Within r2SCAN, Al8 As1 N2 P4 Sb1 (#38) (ε_[001] = -2.25%, uniaxial) is found to have a volume of 18 Å³/atom.
Al1 Rh1 Ru1 Ti1 (#216) ((110) biaxial strain, ε = -1.2%) was studied in MS0, where its volume equals 14 Å³/atom.
PdAgZnIn (F-43m) was studied in mBEEF, where its volume equals 16 Å³/atom.
Within PET-OMat-S (machine-learned potential), Br3 Rb2 Tl1 (#71) is found to have a volume of 42 Å³/atom.
Within SevenNet-l3i5 (machine-learned potential), MoPd5 (P-62m) is found to have a volume of 15 Å³/atom.
Within PET-OMat-S (machine-learned potential), Ni2 Si2 Ti1 W1 (#11) (external pressure of 2.5 GPa) is found to have a volume of 13 Å³/atom.
Within BLYP, Au1 Cu2 La1 (#63) is found to have a volume of 21 Å³/atom.
Within r2SCAN, Sc6Ag2Ga3Sn (I4mm) is found to have a volume of 20 Å³/atom.
Al6 Cu3 Pt1 (#156) was studied in PBEsol, where its volume equals 15 Å³/atom.
Cd3 Hg1 S2 Se2 (#166) was studied in PBEsol, where its volume equals 21 Å³/atom.
Ge4 Pd1 Sc5 (#123) was studied in PET-OMat-S (machine-learned potential), where its volume equals 19 Å³/atom.
Within PBEsol, Br1 La1 O2 Sn1 (#42) is found to have a volume of 19 Å³/atom.
Au1 Pd1 Si4 (#123) was studied in MS-B86bl, where its volume equals 17 Å³/atom.
Ti2TaNbNi2Ga10 (I4/mmm) was studied in PBEsol, where its volume equals 15 Å³/atom.
C1 Cu1 N1 S1 (#186) (ε_[112̄0] = -3%, uniaxial) was studied in PBEsol, where its volume equals 16 Å³/atom. Experiment gives unstrained C1 Cu1 N1 S1 (Pbca) a volume of 16.53 Å³/atom (diffraction).
Br3 K1 Yb1 (#221) was studied in MACE-MPA-0 (machine-learned potential), where its volume equals 37 Å³/atom.